DFT results

According to HSE06, wolframite InTaO₄ has a computed minimum direct band gap of 5.444 eV and an orientationally averaged effective hole mass (harmonic average) of 1.889 m₀. At the LDA level, In4NPSb2 [R3m] (-3% biaxial strain in the (0001) plane) shows a volume per atom of 25.6 Å3/atom. At the PBEsol+DMFT level, beta′-TiCu₄ (+1.5% biaxial strain in the (001) plane) shows a computed band gap of 0.00 eV. At the r2SCAN level, Sc10FeRu [P-1] shows a computed band gap of 0.00 eV. At the HSE06 level, β-TeO₃ shows a volume per atom of 11.5 Å3/atom. In the lab, it shows a volume of 11.27 Å³/atom (diffraction). According to HSE06, Ge2CdS2Te [P-3m1] has a computed minimum direct band gap of 1.534 eV. At the r2SCAN level, FeTaNbO₆ [Cm] (spins up-up-down) shows a maximum site-projected spin moment of 3.644 μB and an energy referenced to the calculation started from parallel spins of 3.303 meV per Fe atom. At the HSE12s+SOC level, Ta2AuNiCu2In2 [P-4m2] shows a mean density of states in a window of roughly ±0.2 eV centred on E_F of 0.364 states/eV per atom. According to PET-OMat-S (machine-learned potential), Ag₂Rh₅ [I4/mmm] has an elastic stiffness coefficient c44 of 78.98 GPa, a Poisson's ratio (Voigt–Reuss–Hill average) of 0.294, a longitudinal acoustic velocity (polycrystalline average) of 4.937 km s⁻¹, a transverse sound velocity v_t of the polycrystalline aggregate of 2.666 km s⁻¹ and a Debye temperature from elastic constants of 358.7 K. At the r2SCAN+rVV10 level, C₄H₁₀F₄GeS₂ [P2₁/c] (at 3 GPa) (remark: doubtful) shows an electron band mass of 1.93 m₀. According to DD-r2SCANH, Ba₂PbWO₆ [C2/m] has a computed minimum direct band gap of 3.457 eV. At the LDA level, AgSn [Pm-3m] shows a computed band gap of 0.00 eV.